{"formula": "monoclinic MgHg2STe2", "sg": "Cm, no. 8", "xc": "RS-DDH", "calculated minimum direct band gap [eV]": 0.776}
{"formula": "cubic MgTiFe4", "sg": "F-43m, no. 216", "xc": "r2SCAN+rVV10", "remark": "doubtful", "magnetic moment per atom [Bohr magnetons per atom]": 1.24}
{"formula": "tetragonal Pb2ZrO4", "sg": "I4/mmm, no. 139", "xc": "SevenNet-l3i5 (machine-learned potential)", "lowest q = 0 optical phonon frequency ν_opt (minus sign if imaginary) [cm^-1]": -110.2}
{"formula": "CrB-type VB", "xc": "r2SCAN", "volume [Å³ per atom]": 9.0, "expt.": "volume 9.43 Å³/atom (diffraction)"}
{"formula": "tetragonal Cu8Ga", "sg": "I4/mmm, no. 139", "xc": "PET-OMat-S (machine-learned potential)", "volume [Å³ per atom]": 12.1}
{"formula": "NbSn2S3Se3", "sg": "R3", "case": "at 4 GPa", "xc": "r2SCAN", "calculated electronic band gap [eV]": 0.00}
{"formula": "monoclinic Pd2SeS3", "sg": "P21, no. 4", "case": "ε_biax = -2.4% in the (001) plane", "xc": "optB86b-vdW", "calculated minimum direct band gap [eV]": 0.995}
{"formula": "orthorhombic Pb4SSeTe2", "sg": "Cmmm, no. 65", "xc": "GFN1-xTB (tight binding)", "volume [Å³ per atom]": 27.7}
{"formula": "tetragonal CoIrAl2", "sg": "I4/mmm, no. 139", "xc": "PET-OMat-S (machine-learned potential)", "E_f [eV/atom]": -0.78}
{"formula": "cubic CuSi", "sg": "F-43m, no. 216", "xc": "OFR2", "electronic density of states near the Fermi level (within about 0.2 eV) [states/eV per atom]": 0.612, "mean Fermi velocity ⟨vF⟩ [10⁵ m/s]": 8.826, "relative total energy (Immm phase taken as zero) [meV atom⁻¹]": 588.3}
{"formula": "trigonal Ta3CrW2C3", "sg": "P3m1, no. 156", "case": "constrained to the Ta3NbW2C3 lattice", "xc": "WC", "electronic density of states near the Fermi level (within about 0.2 eV) [states/eV per atom]": 0.435}
{"formula": "hexagonal La3FeGaS7", "sg": "P63, no. 173", "case": "spin polarisation off", "xc": "r2SCAN", "calculated electronic band gap [eV]": 1.31}